DFT results

Experimentally, V4O7 (P-1) has a = 5.504 Å (four-circle X-ray diffraction, on the paper's own axes). Calculations on V4O7 (space group No. 2) with revTPSS yield a unit cell dimension a of 5.526 Å, a length of lattice vector b of 6.783 Å, a c of 7.019 Å, a lattice angle α of 64.29 deg, a lattice parameter β of 70.29 deg and a unit-cell parameter γ of 75.03 deg.
In experiments on BaMnF4 (Cmc21), the ordered moment is 4.8 μB (for Mn, neutron diffraction). Calculations on BaMnF4 (space group No. 36) with r²SCAN+D4 yield a m_spin(Mn) of 4.17 μB.
Measurements on GaSb (F-43m) find a formation enthalpy of -41.9 kJ/mol. Calculations on GaSb-I (based on the r²SCAN-rVV10 crystal structure) with RPA yield a formation energy per atom of -0.24 eV per atom.
When CdSnP2 (I-42d) is measured, the electronic permittivity is 10 (chalcopyrite, 300 K, unpolarized, infrared). Calculations on chalcopyrite CdSnP2 (based on the r²SCAN-rVV10 crystal structure) with r²SCAN with spin-orbit coupling (remark: by independent particles and with the shift to HSE06's gap) yield an ε_inf of 9.92.